Computed values

[GGA-PBEsol] Ti₂PbMgO₆ (#107): atomic volume = 12.8 Å3/atom
[r²SCAN] SnSi2Ge3 (P3m1): atomic volume = 23.7 Å3/atom
[GGA-PBEsol] SnBa₃O₅ (#140): atomic volume = 17.9 Å3/atom
[EAM (force field)] tetrataenite (FeNi): atomic volume = 10.3 Å3/atom [measured: volume 11.49 Å³/atom (diffraction)]
[PET-OMat-S+D3(BJ) (machine-learned potential)] Sr4Se3S (Pm-3m): atomic volume = 29.3 Å3/atom
[PET-MAD-S 1.6 (machine-learned potential)] La₃SiI₅ (#2): atomic volume = 41.6 Å3/atom
[MACE-MPA-0 (machine-learned potential)] Pd₂TeSe₃ (#4): atomic volume = 21.6 Å3/atom
[MACE-MPA-0 (machine-learned potential)] NiAgCu2 (P4mm): atomic volume = 13.3 Å3/atom
[PET-OMat-S (machine-learned potential)] LaCuCoGe2 (I-4m2): atomic volume = 17.9 Å3/atom
[GGA-PBEsol] rutile GeO₂ (#136): atomic volume = 9.4 Å3/atom [measured: volume 9.26 Å³/atom (diffraction)]
[PET-MAD-S 1.6 (machine-learned potential)] ZrTa2C3 (P-3m1): atomic volume = 11.7 Å3/atom
[GGA-PBEsol] GaAlSc₂O₆ (#146): atomic volume = 10.4 Å3/atom
[r²SCAN] NbP (I41md): atomic volume = 16.0 Å3/atom
[GGA-PBEsol] AlSc₃GaInN₆ (#8): atomic volume = 13.2 Å3/atom
[GGA-PBEsol] ZnCd₃Se₄ (#25): atomic volume = 26.6 Å3/atom
[GGA-PBE] Fe3Si (Fm-3m): atomic volume = 11.0 Å3/atom [measured: volume 11.34 Å³/atom (diffraction)]